Simulation summary

compound  space group  case  functional  remark  result  expt.
LiVNCl  P-6m2  on the lattice of LiNbNCl  DFT-PBEsol  -  calculated band gap 0.00 eV  -
LiSc  P4/nmm  P4/nmm order with 50% unlike pairs  PET-OMat-S (machine-learned potential)  -  volume 21.3 Å³ per atom  -
ScBN2  P3m1  -  DFT-PBE  -  calculated smallest direct gap 2.101 eV  -
MoTa2VO8  Cm  +0.5% biaxial strain in the (001) plane  DFT-PBE  -  lattice constant a 12.33 Å; lattice constant b 4.031 Å; lattice constant c 6.701 Å; density 6.626 g/cm³; mean distance to the nearest neighbour 1.929 Å; shortest distance from Mo to its first shell of neighbours 1.777 Å  -
HfGeTiO6  P3m1  in the HfZrTiO6 lattice  DFT-PBEsol  -  calculated band gap 1.53 eV  -
Ta2Nb3N5  P-6m2  -  DFT-PBEsol  -  volume 10.6 Å³ per atom  -
CdCuO2  P4/mmm  -  AM05  -  lowest optical phonon at the zone centre (negative if imaginary) -169.8 cm⁻¹  -
LiSrTiH6  F-43m  -  DFT-PBE  -  net magnetic moment 0.11 μB per atom  -
rock-salt lanthanum monoselenide  -  -  DFT-PBEsol  without LO-TO splitting  highest zone-center phonon frequency 188 cm⁻¹  -
MnCoW2O8  P2  -1.5% axial strain in the [001] direction  CHGNet 0.3.0 (machine-learned potential)  -  energy relative to the unstrained cell 0.952 meV/atom; uniaxial stress, positive in tension -1.678 GPa  -
Ba2HfPbO6  P4/mmm  +1.2% axial strain in the [001] direction  PET-OMAD-S+D3(BJ) (machine-learned potential)  -  volume 14.8 Å³ per atom  -
Nb2AsP  Imm2  -  DFT-PBE  -  bulk modulus 174 GPa  -
SnGeO2  Cmc21  -  rev-vdW-DF2  -  lattice constant a 4.700 Å; lattice constant b 4.902 Å; lattice constant c 11.46 Å; density 5.620 g/cm³; mean distance to the nearest neighbour 1.985 Å  -
KFe2BiAs  I4mm  -  DFT-PBEsol  -  density of states within about 0.2 eV of the Fermi level 0.529 states/eV per atom; spin polarisation near the Fermi level 18.32 %; largest spin moment on one atom 1.864 μB  -
NiPdGe  P4/nmm  -  DFT-PBE  doubtful  density of states within about 0.2 eV of the Fermi level 0.159 states/eV per atom  -
LiFeP  P4/nmm  +3% uniaxial strain along [001], other dimensions held  DFT (LDA)  -  density of states within about 0.2 eV of the Fermi level 0.512 states/eV per atom; energy relative to the unstrained cell 3.933 meV/atom; uniaxial stress, positive in tension 3.381 GPa  -
L12 Fe3Pd  Pm-3m  external pressure of 3 GPa  AM05  -  volume 12.1 Å³ per atom  Fe3Pd (Pm-3m) at ambient pressure: volume = 13.91 Å³/atom (diffraction)
PdAu6AgIn2  P3m1  -  MACE-MPA-0 (machine-learned potential)  -  formation energy -0.08 eV per atom  -
WMoS2Te2  P3m1  sheared by +2.25% between the [1-100] and [11-20] axes  rev-vdW-DF2  -  mean distance to the nearest neighbour 2.523 Å; shortest distance from S to its first shell of neighbours 2.426 Å; longest distance from S to its first shell of neighbours 2.448 Å  -
Mn3CuAu2Sn2  Amm2  -  DFT-PBE  -  lattice constant a 4.503 Å; lattice constant b 5.860 Å; lattice constant c 10.29 Å; density 10.52 g/cm³; mean distance to the nearest neighbour 2.791 Å; shortest distance from Au to its first shell of neighbours 2.803 Å  -
A-type gadolinium oxide  -  -  PBE0  -  calculated band gap 6.32 eV  Gd2O3 (Ia-3): band gap = 5.3 eV (approximate)
Pb5Se2Te3  C2/m  -1% (001) biaxial strain  DFT-PBEsol  -  volume 31.0 Å³ per atom  -
PbO  -  sheet, +2% uniaxial strain along a shortest lattice vector, other dimensions held  rev-vdW-DF2  -  ionization potential 4.77 eV  -
ScGaN2  P3m1  sheared by +3.6% between the [11-20] and [0001] axes  DFT-PBEsol  -  mean electron effective mass 0.26 electron masses  -